First-principles data

With r²SCAN, we obtain for ZrPdAl2 (No. 63) an electron-phonon resistivity at 300 K of 24.7 μΩ cm. With PET-MAD-S 1.6 (machine-learned potential), we obtain for Na2CdGeSe4 (No. 82) an elastic stiffness c44 of 13.10 GPa, a Poisson's ratio νH in the Hill approximation of 0.366, an isotropic aggregate VP of 3.113 km/s, a transverse wave speed cT in a polycrystalline solid of 1.431 km/s and an elastic-constant Debye temperature TD of 157.0 K. With r²SCAN, we obtain for NbAlC (No. 129) a DOS within ~0.2 eV of EF of 0.439 states/eV per atom, a ħω_p (directional average) of 6.151 eV, an in-plane Drude plasma frequency of 6.740 eV, an intraband plasma energy for polarisation parallel to the c axis of 4.758 eV, a directionally averaged resistivity–mean free path product of 9.313 10⁻¹⁶ Ω m² and a basal-plane ρλ of 7.922 10⁻¹⁶ Ω m². Calculations on AuGaTe2 (No. 122) with AM05 yield a Voigt–Reuss–Hill shear modulus of 18.87 GPa, a Hill-averaged Young's modulus of 50.63 GPa, an elastic stiffness c11 of 69.89 GPa, an elastic stiffness c12 of 46.69 GPa, an elastic stiffness c13 of 45.04 GPa and an elastic stiffness c33 of 66.33 GPa. Calculations on AgTlTe (No. 129) with GGA-PBEsol (remark: without LO-TO splitting) yield a highest optical phonon frequency at Γ of 112 1/cm. With r²SCAN, we obtain for ordered InAs0.4Sb0.6 (No. 44) (ε_biax = -3% in the (001) plane) a first-shell In bond distance (max.) of 2.815 Å and a strain perpendicular to the (001) plane of 3.159 %. With r²SCAN, we obtain for fcc elemental silver a V/N of 17.3 Å3/atom. As measured, it has a volume of 16.87 Å³/atom (diffraction). Calculations on CdZn2In2O6 (R3m) (at 5 GPa) with GGA-PBEsol (remark: without LO-TO splitting) yield a highest optical phonon frequency at Γ of 697 1/cm. Calculations on BaPdZn2Si (I4mm) (+3% shear strain between [110] and [001]) with r²SCAN yield a DOS within ~0.2 eV of EF of 0.430 states/eV per atom, a total energy per atom referenced to zero strain of 2.076 meV atom⁻¹ and a shear stress τ of 1.098 GPa. With GGA-PBEsol, we obtain for rutile stannic oxide (remark: doubtful) a static dielectric constant κ of 12.5. In the lab, it shows a static permittivity of 13 (cassiterite, natural mineral grains). With HISS, we obtain for NdCuSi (No. 194) a calculated band gap Eg of 0.00 eV. Calculations on antiperovskite Ca3NBi (No. 221) with GGA-PBEsol yield a lowest optical phonon frequency at Γ (imaginary shown as negative) of 96.95 1/cm, a κl,avg (300 K) of 4.875 W/mK and an orientation-averaged phonon thermal conductivity at room temperature for isotopically pure material of 4.934 W/mK. With PET-OMat-S+D3(BJ) (machine-learned potential), we obtain for RbAlSi (No. 194) a bulk modulus B of 36 GPa. Calculations on InGa3P3Bi (No. 160) with r²SCAN yield a ρ_calc of 5.340 g/cc, a mean nearest-neighbour distance of 2.436 Å, a cell parameter a of 4.086 Å, a c lattice constant of 40.38 Å and a mean bond length between the Bi site and its 4 nearest neighbours of 2.650 Å. Calculations on LiPt2Au9 (No. 164) with HSE yield a V/N of 16.8 Å3/atom. Calculations on gadolinium pyrosilicate (No. 12) with rigid-ion Morse (force field) (remark: without LO-TO splitting) yield a highest optical phonon frequency at Γ of 977 1/cm.